Computed values

When WCoF6 in R-3 is calculated with DFT-HSE06, the volume is 14.2 Å³ per atom.
When barium zinc oxide in P3121 ([0001] axis strained uniaxially by -2.4%) is calculated with DFT-PBEsol, the static dielectric constant ε0 is 14.1.
We ran DFT-PBEsol on LuSi2TaO8 in I-4m2 and found that its ΔHf is -3.04 eV per atom.
We ran DFT-r2SCAN on HfFeNiSi2 in I-4m2 and found that its volume is 13.3 Å³ per atom.
When PrSeF in P4/nmm (using the PrSF cell parameters) is calculated with DFT-HSE06, the calculated band gap is 1.46 eV.
When ZrVC in C2/m is calculated with PET-OMAD-S (machine-learned potential), the wavenumber of the lowest-lying optical phonon at the Brillouin zone centre (negative if imaginary) is 157.8 cm⁻¹.
When Ti2NbHfN4 in Cmmm is calculated with TM, the density of states within about 0.2 eV of the Fermi energy is 0.421 states/eV per atom.
When HfYSbO6 in P312 is calculated with TASK, the calculated band gap is 5.03 eV.
We ran DFT-r2SCAN on Ru4ZrMg in F-43m (biaxially strained by +3% in the (001) plane, cell otherwise fixed) (remark: without LO-TO splitting) and found that its ω_max(Γ) is 267 cm⁻¹.
When Al2TeSe4 in I4/m is calculated with DFT-PBEsol, the calculated band gap is 1.39 eV.
We ran DFT-r2SCAN on Ga3AlP4 in P-4m2 (+1.5% biaxial strain in the (001) plane) and found that its calculated Eg^dir is 1.740 eV.
We ran DFT-PBEsol on PbMg2S3 in P-3m1 and found that its ΔHf is -1.14 eV per atom.
When hexagonal gallium monophosphide (ε_biax = +1.5% in the (11-20) plane) is calculated with DFT-PBEsol (remark: without LO-TO splitting), the ω_max(Γ) is 353 cm⁻¹. Experimentally, unstrained GaP (zinc blende, F-43m) has a highest zone-centre phonon of 367 cm⁻¹ (Raman spectroscopy).
When NaBiSe2 in R-3m is calculated with PET-OMat-S (machine-learned potential), the volume is 27.6 Å³ per atom.
When zirconium trisulphide in P21/m is calculated with vdW-DF3-opt1, the volume is 20.4 Å³ per atom.
We ran SevenNet-0+D3(BJ) (machine-learned potential) on In2AlGaSbAs3 in Cm and found that its ΔHf is -0.21 eV per atom.
We ran PET-MAD-S 1.6 (machine-learned potential) on PbIn2Br6 in R3 and found that its wavenumber of the lowest-lying optical phonon at the Brillouin zone centre (negative if imaginary) is 33.98 cm⁻¹.
When HfZrTiTeSe5 in P1 is calculated with DFT-r2SCAN (remark: doubtful: it includes the strain energy of another functional's geometry), the ΔHf is -1.37 eV per atom.
When zinc-blende cadmium monoxide is calculated with DFT-PBEsol, the Voigt–Reuss–Hill shear modulus is 15.71 GPa, the Hill-averaged Young's modulus is 44.89 GPa, the elastic stiffness c11 is 113.9 GPa, the elastic stiffness c12 is 100.9 GPa, the elastic stiffness c44 is 27.96 GPa and the polycrystalline Poisson's ratio ν (Hill average) is 0.429.
We ran DFT-r2SCAN on Ga2InAlN2As2 in Pm and found that its smallest first-neighbour distance of gallium is 1.946 angstrom and its longest Ga–X distance (X = first-shell neighbor) is 2.027 angstrom.
When GaK4Br5 in I4 (ε_biax = +1% in the (001) plane) is calculated with DFT-PBEsol, the E_strain is 0.854 meV per atom and the mean in-plane stress σ∥ (positive = tensile) is 0.392 GPa.
When body-centered cubic gold is calculated with DFT-PBEsol, the density of states within about 0.2 eV of the Fermi energy is 0.278 states/eV per atom, the Fermi velocity averaged over the Fermi surface is 14.07 10⁵ m/s, the ħω_p (directional average) is 9.229 eV and the direction-averaged ρλ is 8.161 10⁻¹⁶ Ω m². Experiment gives Au (Fm-3m) a plasma energy of 9.06 eV (Drude fit to measured dielectric function).
We ran HSE06+D3(BJ) on TiSTe in P-6m2 (under 3 GPa) and found that its net spin moment is 0.04 Bohr magnetons per atom.
We ran PBEsol+SOC on Au3BaSi in R3m and found that its density of states within about 0.2 eV of the Fermi energy is 0.326 states/eV per atom.